Simulation summary

1. K3IBr2 (P-3m1): LDA lowest zone-center optical phonon frequency (negative if imaginary) 55.09 1/cm
2. magnesium nickel oxide MgNiO₂ (R3̄m): PBEsol maximum site-projected spin moment 1.542 Bohr magnetons
3. Ga2SeS (P-6m2), -1.5% biaxial strain in the (0001) plane: PBE+D3(BJ) (remark: without LO-TO splitting) highest Γ-point phonon frequency 350 1/cm; vs measured: unstrained GaSe0.5S0.5 (alloy, layered hexagonal, P63/mmc): highest zone-centre phonon = 340 cm⁻¹ (Raman spectroscopy)
4. W2Mo (Fmmm), +3% uniaxial strain along [100]: PBE average DOS within approximately ±0.2 eV of the Fermi level 0.537 states/eV per atom, strain energy per atom 15.85 meV per atom, axial stress under uniaxial loading (tensile positive) 10.39 GPa
5. platinum palladium sulfide PtPdS₄ (P2₁/c): LDA calculated band gap 0.28 eV
6. ordered Ge₀.₂₅Si₀.₇₅ (R3m), +4.5% equibiaxial strain in (0001): GW (G0W0@PBE) (remark: doubtful: a single step from semilocal orbitals may not be sound here) calculated minimum direct band gap 0.347 eV
7. CdZnO2 (P3m1), -1.5% biaxial strain in the (0001) plane, other dimensions held: HSE06 calculated band gap 0.81 eV
8. ordered Ge₀.₅Sn₀.₅O₂ (Cmmm): HSE06 calculated minimum direct band gap 3.147 eV
9. In₃GaSbAs₃ (Pmm2), -1% equibiaxial strain in (001): PET-OMat-S+D3(BJ) (machine-learned potential) V/N 28.4 Å3/atom
10. δ-MoN (P6₃mc), +2.25% axial strain in the [0001] direction: PBE V/N 10.2 Å3/atom; vs measured: unstrained MoN (P63mc): volume = 10.01 Å³/atom (diffraction)
11. cobalt platinum silicide Co₂Pt₃Si₁₀ (I4/mmm), at a pressure of 4.5 GPa: PBEsol V/N 14.1 Å3/atom
12. cadmium mercury selenide CdHg₂Se₃ (P3m1): PBEsol ρ 7.222 g/cm³, average nearest-neighbor distance 2.651 Å, unit-cell edge length a 4.336 Å, unit cell dimension c 10.60 Å, average distance from the Se site to its 4 nearest neighbors 2.653 Å
13. calcium magnesium hafnium phosphide CaMgHf₂P₄ (P4/mmm): MACE-MPA-0 (machine-learned potential) V/N 19.2 Å3/atom
14. Pt₄S₅Te₂Se, two-dimensional crystal: r²SCAN (remark: doubtful) CBM depth below vacuum 4.18 eV
15. Sc₂SSeTe (R3m): LDA formation energy per atom -1.66 eV/atom
16. GeSb2Te4, sheet, -1% uniaxial strain along a shortest lattice vector: HSE06@PBE CBM depth below vacuum 3.95 eV
17. ordered W₀.₅Mo₀.₅S₂ (P6̄m2), +0.5% equibiaxial strain in (0001): GFN1-xTB (tight binding) (remark: doubtful: it relaxed to a cell whose proportions differ from the given one's by over 8%) V/N 17.4 Å3/atom
18. CrTiCN (Cm), ε_biax = +2.4% in the (001) plane, all other strains zero: PBEsol average DOS within approximately ±0.4 eV of the Fermi level 0.365 states/eV per atom, maximum site-projected spin moment 1.649 Bohr magnetons, strain energy per atom 20.88 meV per atom, mean in-plane normal stress in the tension-positive convention 15.05 GPa
19. GeSi₂N₄ (R3m), at a pressure of 4 GPa: r²SCAN V/N 8.7 Å3/atom
20. CdNi2Zn7O10 (P3m1): PBE+U formation energy per atom -1.49 eV/atom
21. Mn₃Ga intermetallic (Pm3̄n), +0.5% axial strain in the [111] direction: PBEsol V/N 11.3 Å3/atom
22. CsBrF₆ (R3̄), -2.25% axial strain in the [0001] direction: RPBE calculated band gap 4.11 eV
23. Ba₂SrPbHf₄O₁₂ (I4/mmm), -0.8% axial strain in the [100] direction: PBE strain energy per atom 0.707 meV per atom, axial stress under uniaxial loading (tensile positive) -1.855 GPa
24. Fe2CoNi (P4mm): EAM (force field) (remark: without LO-TO splitting) highest Γ-point phonon frequency 297 1/cm
25. L12 MnZn₃ (Pm3̄m): PBEsol (remark: not the ground state; doubtful: it includes the strain energy of another functional's geometry) E − E(P63/mmc) -19.62 meV per atom
26. Ga₂Se₂Te, two-dimensional crystal: revPBE average DOS within approximately ±0.2 eV of the Fermi level 0.255 states/eV per atom
27. zinc blende Si₀.₅Ge₀.₅ (F4̄3m), +0.8% equibiaxial strain in (110): PBE V/N 22.3 Å3/atom
28. ordered In₁.₅Al₀.₅O₃ (R3), -1.2% equibiaxial strain in (0001): PBE V/N 11.8 Å3/atom
29. KMnS2 (C2/c), +1.6% uniaxial strain along [100]: HSEsol maximum site-projected spin moment 2.084 Bohr magnetons
30. ZrGeSi₂O₈ (C2/m), at a pressure of 4 GPa: PBE calculated band gap 3.11 eV
31. Al3PAs2 (P3m1): revPBE+D3(BJ) transverse acoustic velocity vT in polycrystalline form 3.648 km s⁻¹, θD^el 435.3 K
32. InAlAsSb (R3m): PBE+D3(BJ) (remark: without LO-TO splitting) highest Γ-point phonon frequency 353 1/cm